Simulation summary

* chalcopyrite CdSnAs2 in I-42d: r²SCAN cell parameter a 6.147 Å, lattice constant c 12.026 Å; vs measured: a = 6.094, c = 11.918 Å (chalcopyrite, x-ray diffraction)
* cubic Laves phase LuAl$_{2}$: RPBE cell parameter a 7.813 Å; vs measured: a = 7.742 Å (powder XRD)
* Re$_{2}$Al in I4/mmm, #139: r²SCAN cell parameter a 2.985 Å, lattice constant c 9.566 Å; vs measured: a = 2.98, c = 9.58 Å (powder)
* NaInSe2 in R-3m: BEEF-vdW cell parameter a 4.062 Å, lattice constant c 21.125 Å; vs measured: a = 3.972, c = 20.89 Å (powder, X-ray diffraction)
* Ba$_{2}$GdInSe$_{5}$ in Cmc2$_{1}$, #36: PBE0 cell parameter a 4.295 Å, unit-cell parameter b 19.076 Å, lattice constant c 13.430 Å; vs measured: a = 4.269, b = 18.79, c = 13.269 Å (153 K, diffraction, on the paper's own axes)
* cerium monosilicide in Pnma, #62: HSE06 cell parameter a 8.305 Å, unit-cell parameter b 3.982 Å, lattice constant c 5.967 Å; vs measured: a = 8.3, b = 3.955, c = 5.952 Å (diffraction, on the paper's own axes)
* Li2WO4 in R-3: PBE0 cell parameter a 14.401 Å, lattice constant c 9.592 Å; vs measured: a = 14.376, c = 9.616 Å (powder X-ray diffraction)
* LaCu2 in P6/mmm: r²SCAN cell parameter a 4.298 Å, lattice constant c 3.868 Å; vs measured: a = 4.345, c = 3.819 Å (diffraction)
* delta-cesium lead iodide in Pnma, #62: BEEF-vdW cell parameter a 10.969 Å, unit-cell parameter b 4.958 Å, lattice constant c 18.447 Å; vs measured: a = 10.455, b = 4.801, c = 17.773 Å (powder X-ray diffraction, on the paper's own axes)
* chalcopyrite manganese germanium diphosphide: vdW-DF2 cell parameter a 5.672 Å, lattice constant c 10.982 Å
* zinc-blende ZnS: MS2 cell parameter a 5.381 Å; vs measured: a = 5.42 Å (β)
* orthorhombic LaFeO3 in Pnma: HSE06 cell parameter a 5.585 Å, unit-cell parameter b 7.843 Å, lattice constant c 5.532 Å; vs measured: a = 5.564, b = 7.852, c = 5.554 Å (powder XRD, on the paper's own axes)
* KAg$_{2}$SbS$_{4}$ in I-42m, #121: PBE+D3 cell parameter a 6.838 Å, lattice constant c 8.390 Å; vs measured: a = 6.886, c = 8.438 Å (diffraction)
* Magnéli phase tetratitanium heptoxide: LDA cell parameter a 5.507 Å, unit-cell parameter b 6.773 Å, lattice constant c 7.045 Å, angle between the b and c axes 64.06 degrees, β angle 71.27 degrees, interaxial angle gamma 75.43 degrees; vs measured: a = 5.593 Å (X-ray diffraction, on the paper's own axes)
* LaIr$_{3}$ in R-3m, #166: PBE+D3 cell parameter a 5.360 Å, lattice constant c 26.460 Å; vs measured: a = 5.32, c = 26.34 Å (rhombohedral PuNi3 type, hexagonal setting, diffraction)
* Heusler Pd$_{2}$HfAl in Fm-3m, #225: r2SCAN+D4 cell parameter a 6.372 Å; vs measured: a = 6.367 Å (295 K, powder X-ray diffraction)